First-principles data

Crystal; Symmetry; Case; Functional; Remark; Result; expt.
La3ScO6 (lanthanum scandium oxide); Amm2, no. 38; -; DSH; -; "calculated maximum bandgap in the neighbourhood of the Fermi energy 6.291 eV; calculated energy of the lowest unoccupied state relative to the highest occupied state 6.291 eV"; -
ordered Sc0.5In0.5N; Pmc21, no. 26; point defect Ti_Sc, 1 out of 8; DFT (r2SCAN); -; "calculated maximum bandgap in the neighbourhood of the Fermi energy 2.122 eV; calculated energy of the lowest unoccupied state relative to the highest occupied state 0.000 eV"; -
mcbirneyite (Cu3V2O8); -; point defect Bi_Cu (4-fold site), 1 out of 6; HSE12s; doubtful; calculated maximum bandgap in the neighbourhood of the Fermi energy 2.446 eV; undoped Cu3V2O8 (P-1): band gap = 2.18 eV (powder, diffuse reflectance)
Sc6Al2PO11; P1; middle pair; hybrid DFT (HSE06); -; "calculated maximum bandgap in the neighbourhood of the Fermi energy 2.733 eV; calculated energy of the lowest unoccupied state relative to the highest occupied state 2.733 eV; E_int of the pair (< 0 for attraction) -3.422 eV"; -
cubic BaZrO3; Pm-3m; -; vdW-DF-cx; -; "calculated maximum bandgap in the neighbourhood of the Fermi energy 3.192 eV; calculated energy of the lowest unoccupied state relative to the highest occupied state 3.192 eV"; band gap = 5.0 eV (perovskite, powder, optical spectroscopy)
MgCu2F8 (magnesium copper fluoride); I422, no. 97; point defect Au_Cu, 1 out of 8; DFT (r2SCAN); -; "calculated maximum bandgap in the neighbourhood of the Fermi energy 0.926 eV; calculated energy of the lowest unoccupied state relative to the highest occupied state 0.926 eV"; -
HgO; P3221; Ga substituting for Hg, 1 in 12; HSE06+D3(BJ); -; "calculated maximum bandgap in the neighbourhood of the Fermi energy 1.413 eV; calculated energy of the lowest unoccupied state relative to the highest occupied state 0.000 eV"; undoped HgO (Pnma): band gap = 2.19 eV (photoconductivity)
MgHgZn2Te4 (magnesium mercury zinc telluride); R3m, no. 160; point defect In_Zn (site 2 of 2), 1 out of 8; hybrid DFT (HSE06); doubtful; calculated maximum bandgap in the neighbourhood of the Fermi energy 0.855 eV; -
CdAl2SnO6; R3; neutral Cd-on-Al antisite (site 1 of 2), 40-atom cell; DD-r2SCANH; -; "calculated maximum bandgap in the neighbourhood of the Fermi energy 3.637 eV; calculated energy of the lowest unoccupied state relative to the highest occupied state 0.000 eV; total magnetic moment per cell 1 μ_B; maximum local spin moment 0.142 μ_B"; -
BaLa2RuO6 (barium lanthanum ruthenium oxide); R-3, no. 148; -; DFT (r2SCAN); -; "calculated maximum bandgap in the neighbourhood of the Fermi energy 1.188 eV; calculated energy of the lowest unoccupied state relative to the highest occupied state 0.672 eV"; -
Ba3WO5Cl2; P21/m, no. 11; neutral point defect Cu_i, 44-atom host supercell; DFT (PBEsol); doubtful: it relaxed to a cell whose proportions differ from the given one's by over 8%; "calculated maximum bandgap in the neighbourhood of the Fermi energy 3.313 eV; calculated energy of the lowest unoccupied state relative to the highest occupied state 0.102 eV"; -
SiC; P3m1, no. 156; -; GW (G0W0 from HSE06); -; "calculated maximum bandgap in the neighbourhood of the Fermi energy 2.789 eV; calculated energy of the lowest unoccupied state relative to the highest occupied state 2.789 eV"; SiC (4H, P63mc): band gap = 3.2 eV (scanning tunnelling spectroscopy)
ordered Cd0.4Zn0.6Se; I-4m2, no. 119; point defect Cu_Zn (site 1 of 2), 1 out of 9; DFT (r2SCAN); -; "calculated maximum bandgap in the neighbourhood of the Fermi energy 1.173 eV; calculated energy of the lowest unoccupied state relative to the highest occupied state 0.000 eV"; -
Cd2Zn4S3Se3; P3m1, no. 156; point defect Te_S (site 1 of 3), 1 out of 12; DD-PBE0; -; "calculated maximum bandgap in the neighbourhood of the Fermi energy 1.833 eV; calculated energy of the lowest unoccupied state relative to the highest occupied state 1.833 eV"; -
BaIn2S2Se2; Cccm, no. 66; point defect N_S, 1 out of 8; hybrid DFT (HSE06); -; "calculated maximum bandgap in the neighbourhood of the Fermi energy 2.024 eV; calculated energy of the lowest unoccupied state relative to the highest occupied state 2.024 eV; total magnetic moment per cell 1 μ_B; maximum local spin moment 0.770 μ_B"; -
YSc6InN8 (yttrium scandium indium nitride); R3m, no. 160; -; r2SCAN+rVV10; -; "calculated maximum bandgap in the neighbourhood of the Fermi energy 0.581 eV; calculated energy of the lowest unoccupied state relative to the highest occupied state 0.581 eV"; -
CaSnF6 (calcium tin fluoride); Fm-3m, no. 225; point defect In_Sn, 1 out of 4; DFT (PBEsol); -; "calculated maximum bandgap in the neighbourhood of the Fermi energy 5.421 eV; calculated energy of the lowest unoccupied state relative to the highest occupied state 0.000 eV"; -
cubic perovskite SrSiO3; -; -; HISS; -; "calculated maximum bandgap in the neighbourhood of the Fermi energy 5.949 eV; calculated energy of the lowest unoccupied state relative to the highest occupied state 5.949 eV"; -
ilmenite-type NiTiO3; -; point defect Mg_Ni, 1 out of 8; DFT (PBEsol); not the ground state; "calculated maximum bandgap in the neighbourhood of the Fermi energy 0.867 eV; calculated energy of the lowest unoccupied state relative to the highest occupied state 0.867 eV"; -
MgIn2Se4; P-42m; neutral Mg vacancy, 28-atom cell; TASK; doubtful; calculated maximum bandgap in the neighbourhood of the Fermi energy 0.978 eV; -
MgGeP2; I-42d, no. 122; -; hybrid DFT (HSE06); -; "calculated maximum bandgap in the neighbourhood of the Fermi energy 2.102 eV; calculated energy of the lowest unoccupied state relative to the highest occupied state 2.102 eV"; MgGeP2 (sphalerite, F-43m): band gap = 2.0 eV
3R-GaSe; -; point defect Re_Ga (site 2 of 2), 12.5% Re-doped; hybrid DFT (HSE06); doubtful: the moment doesn't fit the electron count, so bands are partly filled on this k-mesh; "calculated maximum bandgap in the neighbourhood of the Fermi energy 0.541 eV; calculated energy of the lowest unoccupied state relative to the highest occupied state 0.000 eV; total magnetic moment per cell 1.778 μ_B; maximum local spin moment 1.383 μ_B"; undoped GaSe (R3m): band gap = 2.0 eV
Cu2HgSiSSe3; Cm, no. 8; -; hybrid DFT (HSE06); -; "calculated maximum bandgap in the neighbourhood of the Fermi energy 1.115 eV; calculated energy of the lowest unoccupied state relative to the highest occupied state 1.115 eV"; -
ordered Sn0.125Ge0.25Si0.625; Pmm2, no. 25; point defect As_Ge (site 2 of 2), 1 out of 8; hybrid DFT (HSE06); -; "calculated maximum bandgap in the neighbourhood of the Fermi energy 0.637 eV; calculated energy of the lowest unoccupied state relative to the highest occupied state 0.000 eV"; -
GeO2; I-4; Al substituting for Ge, 1 in 12; hybrid DFT (HSE06); -; "calculated maximum bandgap in the neighbourhood of the Fermi energy 3.263 eV; calculated energy of the lowest unoccupied state relative to the highest occupied state 2.197 eV; total magnetic moment per cell 1 μ_B; maximum local spin moment 0.444 μ_B"; undoped GeO2 (rutile, P42/mnm): band gap = 4.68 eV
SiC2N4; Pn-3m, no. 224; -; DD-RSH-CAM; -; "calculated maximum bandgap in the neighbourhood of the Fermi energy 7.615 eV; calculated energy of the lowest unoccupied state relative to the highest occupied state 7.615 eV"; -
Ba2HoTaO6 (barium holmium tantalum oxide); I4/m, no. 87; point defect F_O (6-fold site), 16.7% F-doped; hybrid DFT (HSE06); doubtful; "calculated maximum bandgap in the neighbourhood of the Fermi energy 5.109 eV; total magnetic moment per cell 3.667 μ_B; maximum local spin moment 3.883 μ_B"; -
LaGaOS2; Pbcm; -; DFT-LDA; -; "calculated maximum bandgap in the neighbourhood of the Fermi energy 2.043 eV; calculated energy of the lowest unoccupied state relative to the highest occupied state 2.043 eV"; band gap = 3.0 eV (diffuse reflectance)
RbKMgH4 (rubidium potassium magnesium hydride); I4mm, no. 107; -; hybrid DFT (HSE06); -; "calculated maximum bandgap in the neighbourhood of the Fermi energy 4.434 eV; calculated energy of the lowest unoccupied state relative to the highest occupied state 4.434 eV"; -
Cd2HgS3 (cadmium mercury sulfide); P3m1, no. 156; neutral point defect Hg_Cd (site 2 of 2), 24-atom host supercell; LAK; -; "calculated maximum bandgap in the neighbourhood of the Fermi energy 0.918 eV; calculated energy of the lowest unoccupied state relative to the highest occupied state 0.918 eV"; -
LaPtI (lanthanum platinum iodide); -; point defect Te_I in a sheet, 1 out of 8; HISS; -; "calculated maximum bandgap in the neighbourhood of the Fermi energy 0.733 eV; calculated energy of the lowest unoccupied state relative to the highest occupied state 0.088 eV; total magnetic moment per cell 1 μ_B; maximum local spin moment 0.080 μ_B"; -
Ruddlesden-Popper Ba2SnO4; I4/mmm; Hf substituting for Sn, 1 in 5; DFT (PBEsol); -; "calculated maximum bandgap in the neighbourhood of the Fermi energy 3.050 eV; calculated energy of the lowest unoccupied state relative to the highest occupied state 3.050 eV"; -